When In$_{5}$AlRh$_{2}$Y$_{6}$Ge$_{4}$ in #38 is calculated with PET-OMAD-S (machine-learned potential), the volume is 21.0 Å³/atom. We ran r²SCAN on Au$_{3}$AgCs$_{6}$I$_{2}$ in #5 and found that its volume is 53.1 Å³/atom. We ran r²SCAN+D3(BJ) on AuN2Se in P-1 and found that its volume is 22.8 Å³/atom. We ran GGA-PBEsol on Ni$_{6}$Ti$_{3}$Hf$_{2}$Mg in #71 and found that its volume is 14.1 Å³/atom. When YAg8 in I4/mmm is calculated with PET-OMat-S (machine-learned potential), the volume is 19.1 Å³/atom. We ran PET-OMat-S (machine-learned potential) on GaCuZr in #62 and found that its volume is 16.6 Å³/atom. We ran MACE-MPA-0 (machine-learned potential) on Pb$_{2}$AlZr$_{5}$ in #140 and found that its volume is 22.6 Å³/atom. When Co$_{3}$Fe in #166 is calculated with MEAM (force field), the volume is 11.3 Å³/atom. We ran GGA-PBEsol on Al$_{12}$Si in #204 and found that its volume is 16.7 Å³/atom. When Ga$_{3}$Al$_{2}$P$_{5}$ in #44 is calculated with r²SCAN, the volume is 20.4 Å³/atom. We ran MACE-MPA-0 (machine-learned potential) on SnPb$_{3}$S$_{4}$ in #12 and found that its volume is 26.7 Å³/atom. We ran GGA-PBEsol on Hf$_{2}$Sc$_{3}$N$_{4}$ in #12 and found that its volume is 12.7 Å³/atom. When HfCu$_{2}$BaSe$_{4}$ in #23 is calculated with HSE, the volume is 27.5 Å³/atom. We ran r²SCAN+D3(BJ)-ATM on BaI2O6 in C2/c and found that its volume is 18.2 Å³/atom. When BiIrO$_{4}$ in #14 is calculated with MACE-MPA-0 (machine-learned potential), the volume is 13.1 Å³/atom. When KRbH$_{2}$I$_{4}$ in #97 is calculated with AM05, the volume is 38.2 Å³/atom. We ran r²SCAN on Hf$_{8}$C$_{4}$N in #166 and found that its volume is 15.0 Å³/atom. We ran PET-OMat-S (machine-learned potential) on Sc5SbP3Se in Cm and found that its volume is 20.5 Å³/atom. When Ru$_{4}$Cr$_{3}$V in #229 is calculated with r²SCAN, the volume is 13.4 Å³/atom. When Ca4Ga2Al in R-3m is calculated with r²SCAN, the volume is 27.8 Å³/atom. When Pt$_{2}$NbTaSi$_{2}$ in #31 is calculated with PET-OMat-S (machine-learned potential), the volume is 15.4 Å³/atom. When Al$_{4}$P$_{2}$BiAs in #82 is calculated with r²SCAN, the volume is 23.5 Å³/atom. We ran HSE06+D3 on ZrHf$_{2}$S$_{5}$Te in #1 and found that its volume is 24.8 Å³/atom. We ran GGA-PBEsol on Cs3Ag3As2 in R-3m and found that its volume is 31.8 Å³/atom. Experiment gives FeTa2O6 (P42/mnm) a volume of 11.52 Å³/atom (diffraction). When iron(II) tantalate in #12 is calculated with HSE, the volume is 12.5 Å³/atom. We ran SevenNet-l3i5+D3(BJ) (machine-learned potential) on ZrO$_{2}$I$_{2}$ in #2 and found that its volume is 26.2 Å³/atom. In the lab, FeSi2 (P4/mmm) shows a volume of 12.88 Å³/atom (diffraction). We ran r²SCAN on FeSi2 in P42/mnm and found that its volume is 14.5 Å³/atom. We ran PET-OMat-S (machine-learned potential) on Co$_{5}$FeMn$_{6}$ in #71 and found that its volume is 11.5 Å³/atom. We ran PET-MAD-S 1.6 (machine-learned potential) on ordered ZrIn0.5Al0.25Ga0.25 in P4/mmm and found that its volume is 20.4 Å³/atom. We ran PET-OMat-S (machine-learned potential) on Co$_{3}$Si in #63 and found that its volume is 10.7 Å³/atom. When AlIrTaLi in #216 is calculated with r²SCAN, the volume is 14.4 Å³/atom. When Ga$_{2}$Zn$_{2}$Cu$_{7}$ in #44 is calculated with MACE-MPA-0 (machine-learned potential), the volume is 13.3 Å³/atom.